Simulation summary

Formula	Space group	Theory	Volume per atom [Å3/atom]	measured
Pt4Bi3SbAs4	R3	DFT (r2SCAN)	21.4	-
Al3In3S2Te4	Cm	r²SCAN+D3(BJ)	31.1	-
HfZr5Al2N2	Amm2	PET-OMAD-S (machine-learned potential)	17.0	-
AgAlTe2	I-42d	hybrid DFT (HSE06)	30.8	volume 29.31 Å³/atom (diffraction)